monoclinic SnSi5C6 (C2, No. 5) (under 15 GPa pressure) was studied in GFN1-xTB (tight binding), where its m_h* (harmonic average over directions) equals 0.807 m_e.

orthorhombic HfZrTi2O8 (hafnium zirconium titanium oxide) (C222, No. 21) (biaxially strained by +1.5% in the (001) plane) was studied in PW91, where its calculated band gap equals 2.20 eV.

Mn3IrN (Pm-3m) was studied in revPBE (remark: doubtful), where its DOS within ~0.2 eV of E_F equals 1.266 states/eV per atom.

Within PET-OMat-S (machine-learned potential), monoclinic TaVO5 (tantalum vanadium oxide) (P21/m, No. 11) (biaxially strained by +3% in the (010) plane) is found to have a strain energy E_s of 15.75 meV/atom and a ⟨σ_∥⟩ (tension positive) of 5.695 GPa.

trigonal CdZnS2 (cadmium zinc sulfide) (P3m1, No. 156) (uniaxial strain ∥ [0001]: +1%) was studied in Stillinger-Weber (force field), where its cell volume per atom equals 22.3 A^3/atom.

Within DFT-PBEsol, YSc2Al3N6 (C2/m) (-2% biaxial strain in the (001) plane) (remark: without LO-TO splitting) is found to have a highest phonon wavenumber at q = 0 (without LO–TO splitting) of 721 cm⁻¹.

tetragonal ThNi2P2 (thorium nickel phosphide) (P4/nmm, No. 129) was studied in SevenNet-l3i5 (machine-learned potential), where its lowest optical phonon frequency at Γ (imaginary shown as negative) equals 67.41 cm⁻¹.

trigonal Cr5P4I4 (P3m1, No. 156) was studied in SevenNet-l3i5 (machine-learned potential), where its single-crystal elastic constant C44 equals 12.88 GPa.

Within DFT-PBEsol, tetragonal Co3Pt2Cu3 intermetallic (P4mm, No. 99) (biaxially strained by -1% in the (001) plane) is found to have a unit-cell edge length a of 3.609 Å, a lattice parameter c of 7.355 Å, a crystal density of 13.13 g cm⁻³, a mean nearest-neighbour (NN) spacing of 2.508 Å, a shortest center-to-vertex distance in the Co coordination polyhedron of 2.441 Å and a maximum distance from Co to its first-shell neighbors of 2.676 Å.

Within DFT-PBE, trigonal CdZnO2 (cadmium zinc oxide) (P3m1, No. 156) (biaxially strained by +1.5% in the (0001) plane) (remark: without LO-TO splitting) is found to have a highest phonon wavenumber at q = 0 (without LO–TO splitting) of 496 cm⁻¹.

Within DFT-PBEsol, a sheet of WO2 is found to have an average in-plane Young's modulus of the sheet of 246.5 N/m.

Measurements on Co (P63/mmc) find an ordered moment of 1.71 μB (powder, for Co). Within DFT (r2SCAN), α-Co (P63/mmc, No. 194) is found to have a DOS within ~0.2 eV of E_F of 0.792 states/eV per atom, a mean Fermi velocity ⟨v_F⟩ of 3.962 10⁵ m/s, a spin polarization near E_F of -68.55 % and a maximum local spin moment of 1.896 Bohr magnetons.

hcp Zn (P63/mmc, No. 194) (under 15 GPa pressure) was studied in DFT-PBE, where its DOS within ~0.2 eV of E_F equals 0.204 states/eV per atom and its mean Fermi velocity ⟨v_F⟩ equals 11.89 10⁵ m/s.

When Fe0.5Cu0.5 (alloy, Fm-3m) is measured, the ordered moment is 2.35 μB (for Fe, low-temperature saturation magnetization). Within DFT (r2SCAN), FeCu (P4/mmm) is found to have a DOS within ~0.2 eV of E_F of 0.480 states/eV per atom, a spin polarization near E_F of -43.12 % and a maximum local spin moment of 2.771 Bohr magnetons.

monoclinic Sc2TaNbO8 (scandium tantalum niobium oxide) (C2, No. 5) was studied in DFT-PBE, where its crystal density equals 6.019 g cm⁻³, its mean nearest-neighbour (NN) spacing equals 1.946 Å, its unit-cell edge length a equals 6.827 Å, its unit cell dimension b equals 10.73 Å, its lattice parameter c equals 4.972 Å and its conventional unit cell angle β equals 131.9 deg.

monoclinic HfZr2TiO8 (hafnium zirconium titanium oxide) (Pm, No. 6) (biaxially strained by -2.4% in the (001) plane) was studied in PET-MAD-S 1.6 (machine-learned potential), where its strain energy E_s equals 10.65 meV/atom and its ⟨σ_∥⟩ (tension positive) equals -6.526 GPa.

Within LDA (VWN), 1T-PtSe2 (P-3m1, No. 164) is found to have a DOS within ~0.2 eV of E_F of 0.250 states/eV per atom.

Within DFT-PBE, orthorhombic Co3Ni2Si10 (cobalt nickel silicide) (Immm, No. 71) (biaxially strained by -1% in the (100) plane) is found to have a maximum distance from Si to its first-shell neighbors of 2.699 Å and an ε_⊥ (normal to the (100) plane) of 0.777 %.

orthorhombic K2CoTiO4 (potassium cobalt titanium oxide) (Pmm2, No. 25) was studied in DFT-PBEsol, where its unit-cell edge length a equals 2.948 Å, its unit cell dimension b equals 4.543 Å, its lattice parameter c equals 7.086 Å, its crystal density equals 4.356 g cm⁻³, its mean nearest-neighbour (NN) spacing equals 2.066 Å and its shortest center-to-vertex distance in the K coordination polyhedron equals 2.427 Å.

Within GW (G0W0@PBE), trigonal NaSbSeTe (P3m1, No. 156) is found to have a calculated direct band gap of 0.585 eV.

Experimentally, TiO2 (P42/mnm) has a volume of 10.41 Å³/atom (diffraction). orthorhombic TiO2 (titanium oxide) (Pnma, No. 62) was studied in DFT-PBE, where its cell volume per atom equals 17.0 A^3/atom.

Pb2ZrTiO6 (P4mm) was studied in PET-MAD-S 1.6 (machine-learned potential), where its cell volume per atom equals 13.7 A^3/atom.

Within DFT-PBE, rhombohedral CoAl intermetallic (R-3m, No. 166) (ferromagnetic (11-20) sheets with alternating magnetization) is found to have a DOS within ~0.4 eV of E_F of 1.087 states/eV per atom, a maximum local spin moment of 0.000 Bohr magnetons and a relative energy (reference: run with ferromagnetic initial moments) of 22.19 meV per Co atom.

When AgGa (Pm-3m) is measured, the volume is 15.94 Å³/atom (diffraction). Within r2SCAN+D3(BJ), cubic AgGa intermetallic (Pm-3m, No. 221) is found to have a cell volume per atom of 16.9 A^3/atom.